Simulation summary

With PBEsol, we obtain for CuAl3 in P4/mmm an elastic constant C13 of 50.84 GPa, an elastic constant C33 of 183.9 GPa, an elastic constant C44 of 46.12 GPa, a polycrystalline Poisson's ratio ν (Hill average) of 0.272, a polycrystalline longitudinal sound velocity of 6.436 km/s and a shear sound speed (polycrystalline) of 3.603 km/s.
Calculations on hexagonal As1 Mo2 P1 in P-6m2 with r2SCAN yield an elastic constant C13 of 150.7 GPa, an elastic constant C33 of 457.5 GPa, an elastic constant C44 of 165.5 GPa, an unscreened plasma energy averaged over polarisation directions of 5.251 eV, an intraband plasma energy for polarisation parallel to the basal plane of 4.880 eV and a ħω_p,c of 5.924 eV.
Calculations on rhombohedral ZnSiN2 (zinc silicon nitride) in R-3m ((0001) plane strained biaxially by +0.8%) with PBEsol yield an elastic constant C13 of 97.73 GPa, an elastic constant C33 of 484.0 GPa, an elastic constant C44 of 65.19 GPa, a strain energy per atom of 1.776 meV per atom, a mean biaxial stress (tension positive) of 4.886 GPa and a polycrystalline Poisson's ratio ν (Hill average) of 0.282.
Calculations on MoSiC2 in R3m with PBEsol yield an elastic constant C13 of 121.4 GPa, an elastic constant C33 of 435.1 GPa, an elastic constant C44 of 74.37 GPa, an unscreened plasma energy averaged over polarisation directions of 3.135 eV, an intraband plasma energy for polarisation parallel to the basal plane of 3.465 eV and a ħω_p,c of 2.339 eV.
Calculations on hexagonal close-packed osmium with PBEsol yield an elastic constant C13 of 250.1 GPa, an elastic constant C33 of 891.8 GPa, an elastic constant C44 of 272.5 GPa, a polycrystalline Poisson's ratio ν (Hill average) of 0.239, a polycrystalline longitudinal sound velocity of 6.000 km/s and a shear sound speed (polycrystalline) of 3.512 km/s. As measured, it has a C13 of 217.8 GPa (single crystal, 300 K), a C33 of 819.9 GPa (single crystal, 300 K), a C44 of 259.2 GPa (single crystal, 300 K), a Poisson's ratio of 0.25 (hcp, 298 K, annealed), a longitudinal speed of sound of 5750 m/s (polycrystal, 293 K) and a transverse speed of sound of 3340 m/s, or 3.34 km/s (hcp).
With r2SCAN, we obtain for hexagonal tantalum molybdenum nitride TaMoN2 in P-6m2 an elastic constant C13 of 219.3 GPa, an elastic constant C33 of 742.1 GPa, an elastic constant C44 of 153.0 GPa, a polycrystalline Poisson's ratio ν (Hill average) of 0.270, a polycrystalline longitudinal sound velocity of 7.126 km/s and a shear sound speed (polycrystalline) of 4.000 km/s.
With PBEsol, we obtain for ilmenite-type magnesium metagermanate in R-3 (pressurized to 12 GPa) an elastic constant C13 of 134.0 GPa, an elastic constant C33 of 347.6 GPa, an elastic constant C44 of 108.1 GPa, a polycrystalline Poisson's ratio ν (Hill average) of 0.286, a polycrystalline longitudinal sound velocity of 8.573 km/s and a shear sound speed (polycrystalline) of 4.690 km/s. When MgGeO3 (ilmenite structure, R-3) at ambient pressure is measured, the longitudinal speed of sound is 7.97 km/s (polycrystal) and the transverse speed of sound is 4.21 km/s (polycrystal).
With PBEsol, we obtain for tetragonal scandium indium nitride ScInN2 in P4/mmm an elastic constant C13 of 128.1 GPa, an elastic constant C33 of 309.9 GPa, an elastic constant C44 of 130.1 GPa, a polycrystalline Poisson's ratio ν (Hill average) of 0.242, a polycrystalline longitudinal sound velocity of 7.367 km/s and a shear sound speed (polycrystalline) of 4.295 km/s.
With PBE, we obtain for hcp Li in P63/mmc an elastic constant C13 of 4.78 GPa, an elastic constant C33 of 32.31 GPa, an elastic constant C44 of 4.06 GPa, an unscreened plasma energy averaged over polarisation directions of 6.538 eV, an intraband plasma energy for polarisation parallel to the basal plane of 6.541 eV and a ħω_p,c of 6.532 eV. In the lab, Li (Im-3m) shows a plasma energy of 6.4 eV (by fitting optical data) and a plasma energy of 6.4 eV (Drude fit to optical data).
With PBEsol, we obtain for AlN (aluminium nitride) (pressurized to 6 GPa) an elastic constant C13 of 130.6 GPa, an elastic constant C33 of 374.3 GPa, an elastic constant C44 of 112.3 GPa, a polycrystalline Poisson's ratio ν (Hill average) of 0.274, a polycrystalline longitudinal sound velocity of 10.72 km/s and a shear sound speed (polycrystalline) of 5.981 km/s. In the lab, AlN (P63mc) at ambient pressure shows a C13 of 100 GPa, a C44 of 118 GPa, a longitudinal speed of sound of 10.72 km/s (ceramic, hot pressed, 1% porosity) and a transverse speed of sound of 6.27 km/s (ceramic, hot pressed, 1% porosity). In the lab, AlN (hexagonal, P63mc) at ambient pressure shows a Poisson's ratio of 0.25 (ceramic). In the lab, AlN (wurtzite, P63mc) at ambient pressure shows a C33 of 395 GPa.
Calculations on hcp scandium in P6_3/mmc with PBEsol yield an elastic constant C13 of 29.80 GPa, an elastic constant C33 of 105.9 GPa, an elastic constant C44 of 32.62 GPa, a polycrystalline Poisson's ratio ν (Hill average) of 0.250, a polycrystalline longitudinal sound velocity of 5.720 km/s and a shear sound speed (polycrystalline) of 3.304 km/s. In the lab, it shows a C13 of 29.4 GPa (α, close-packed hexagonal, single crystal, 300 K), a C33 of 105.1 GPa (α, close-packed hexagonal, single crystal, 300 K), a C44 of 27.7 GPa (295 K, measured values compiled by Hearmon), a Poisson's ratio of 0.27 (polycrystal, 298 K), a longitudinal speed of sound of 5.57 km/s and a transverse speed of sound of 3.07 km/s (polycrystal, transducer transit time).
Calculations on GaAlP2 in R3m with PBEsol yield an elastic constant C13 of 43.47 GPa, an elastic constant C33 of 170.2 GPa, an elastic constant C44 of 43.22 GPa, a polycrystalline Poisson's ratio ν (Hill average) of 0.259, an empirically predicted hardness H_V of 7.415 GPa and a polycrystalline longitudinal sound velocity of 6.825 km/s.